According to r2SCAN+U, BaCo4SnO7 (#216) has a largest atomic moment of 2.39 μB, a magnetisation of 0.00 T and a lead of parallel spins over the best other order of -79 meV per magnetic atom.
At the r2SCAN+U level, Cr2ReO6 (#136) shows a largest atomic moment of 2.43 μB, a magnetisation of 0.88 T and a lead of parallel spins over the best other order of 6.5 meV per magnetic atom. In the lab, it shows an ordered moment of 1.63 μB (for Cr, 2 K, neutron powder diffraction).